{"compound": "tetragonal aluminum monoxycarbide", "space_group": "P-4m2", "system": "(001) biaxial strain, ε_∥ = +2%, ε_⊥ = 0", "method": "DFT (LDA)", "strain energy [meV/atom]": 10.66, "mean in-plane normal stress in the tension-positive convention [GPa]": 7.883}
{"compound": "In3AlP2As2", "space_group": "Cmm2", "method": "PET-OMAD-S (machine-learned potential)", "mean atomic volume [Å³/atom]": 25.4}
{"compound": "orthorhombic In2Ga2P3Bi", "space_group": "Cmm2", "method": "PET-OMAD-S (machine-learned potential)", "bulk modulus B_0 [GPa]": 59}
{"compound": "hexagonal La2Ni3Ge", "space_group": "P-6m2", "system": "(0001) biaxial strain, ε_∥ = +1%, ε_⊥ = 0", "method": "DFT-PBEsol", "density of electronic states g(E) within roughly 0.2 eV on either side of the Fermi level [states/eV per atom]": 0.689, "strain energy [meV/atom]": 3.002, "mean in-plane normal stress in the tension-positive convention [GPa]": 2.391}
{"compound": "rhombohedral Ta3Nb3Ir2", "space_group": "R32", "method": "DFT-r2SCAN", "E_form [eV/atom]": -0.51}
{"compound": "cubic MgHfIrRh", "space_group": "F-43m", "method": "BEEF-vdW", "θ_D from the mean sound velocity [K]": 309.1}
{"compound": "orthorhombic SnSiO4", "space_group": "Cmmm", "system": "uniaxial strain ∥ [001]: +1%", "method": "v2-sregTM", "calculated minimum direct energy gap [eV]": 2.530}
{"compound": "tetragonal Cu2IrZn", "space_group": "P4/mmm", "method": "optB88-vdW", "density of electronic states g(E) within roughly 0.2 eV on either side of the Fermi level [states/eV per atom]": 0.485, "mean carrier speed at the Fermi energy [10⁵ m/s]": 5.049}
{"compound": "tetragonal HfRh4Zn2Al", "space_group": "P4/mmm", "method": "DFT-PBEsol", "elastic stiffness c33 [GPa]": 298.0, "elastic stiffness c44 [GPa]": 108.3, "ν_H": 0.307, "longitudinal wave velocity of the polycrystalline aggregate [km/s]": 5.435, "polycrystalline transverse sound velocity [km/s]": 2.868, "θ_D from the mean sound velocity [K]": 396.3}
{"compound": "B19 TiPd", "space_group": "Pmma", "method": "PET-MAD-S 1.6 (machine-learned potential)", "mean atomic volume [Å³/atom]": 15.4, "experiment": "TiPd (Pm-3m): volume 16.08 Å³/atom (diffraction)"}
{"compound": "trigonal Ti5WC3", "space_group": "P3m1", "method": "DFT-HSE06", "E_form [eV/atom]": -0.67}
{"compound": "orthorhombic TiCu3", "space_group": "Pmmn", "system": "uniaxial strain ∥ [010]: -2%", "method": "DFT-PBEsol", "calculated band-gap energy [eV]": 0.00}
{"compound": "rhombohedral GaAlP2", "space_group": "R3m", "system": "(0001) in-plane biaxial strain of -0.75%", "method": "N12", "remark": "without LO-TO splitting", "highest Γ-point phonon frequency [cm^-1]": 456}
{"compound": "hexagonal Ca2PtAuP2", "space_group": "P-6m2", "system": "(001) in-plane biaxial strain of +1.5%", "method": "DFT-PBEsol", "lowest ω_opt(Γ) (< 0 if imaginary) [cm^-1]": 51.83}
{"compound": "Y2Rh6BC", "space_group": "Fm-3m", "method": "MACE-MPA-0 (machine-learned potential)", "lowest ω_opt(Γ) (< 0 if imaginary) [cm^-1]": 93.66}
{"compound": "Cu2SiSe2Te", "space_group": "Imm2", "method": "r²SCAN-L", "remark": "doubtful: the gap is so narrow that the bands may be inverted", "hole conductivity effective mass (directional harmonic mean) [m₀]": 0.205}